First-principles data

Calculations on Si replacing O (next to 2 Nb and 1 Sc) in wolframite-type scandium orthoniobate (12.5% Si) with HISS yield a calculated widest gap near the Fermi level of 2.500 eV and a calculated gap between filled and empty levels of 1.907 eV. As measured, undoped ScNbO4 (monoclinic wolframite-type, P2/c) has a band gap of 4.8 eV (powder, UV-vis diffuse reflectance). With DFT (r2SCAN), we obtain for Ga<sub>8</sub>PAs<sub>7</sub> [R3] a lattice constant a of 9.792 Å and a lattice constant c of 12.01 Å. Calculations on a neutral Al vacancy (site 1 of 7) in Co3Ni4Al7 [Pm] (28-atom cell, from the pure elements) with DFT (LDA) (remark: doubtful: it includes the strain energy of another functional's geometry) yield a defect formation energy of 3.40 eV. Calculations on a (11-20)-oriented Ba<sub>2</sub>Pt<sub>6</sub>GaAs surface [R-3m] (13.4 Å film) with DFT-PBEsol yield a density of states within about 0.2 eV of the Fermi level of 0.427 states/eV per atom. Calculations on C replacing B in Pt<sub>3</sub>B [P222<sub>1</sub>] (1 in 8) with HSE03 yield a density of states within about 0.4 eV of the Fermi level of 0.357 states/eV per atom. Calculations on Zn replacing Cu (site 2 of 4) in Ag<sub>3</sub>Cu<sub>4</sub> [I4mm] (5% Zn) with DFT (r2SCAN) yield a density of states within about 0.4 eV of the Fermi level of 0.272 states/eV per atom. Calculations on PtAuCuIn [I-4m2] with PET-OMat-S (machine-learned potential) yield a lowest optical phonon at the zone centre (negative if imaginary) of 59.45 cm⁻¹. With DFT-PBEsol, we obtain for Co substituting for Ni in MgNi2 [Fd-3m] (1 in 16) a substitution energy of 0.38 eV. With SG4, we obtain for a (001)-oriented Pb<sub>3</sub>S<sub>2</sub>Se surface [Immm] (12.7 Å film) (remark: doubtful: it includes the strain energy of another functional's geometry) a surface energy of 0.41 J/m². With DFT (r2SCAN), we obtain for the neutral O interstitial in TiSi (titanium monosilicide) [Cmcm] (24-atom cell) a density of states within about 0.4 eV of the Fermi level of 0.454 states/eV per atom. With DFT (r2SCAN), we obtain for a (11-20)-oriented YNbN<sub>2</sub> surface [P6<sub>3</sub>/mmc] (4.7 Å film) a density of states within about 0.2 eV of the Fermi level of 0.427 states/eV per atom. Calculations on SnSi5C4Ge2 [Pmm2] with SCAN+rVV10 yield a density of states within about 0.4 eV of the Fermi level of 0.108 states/eV per atom.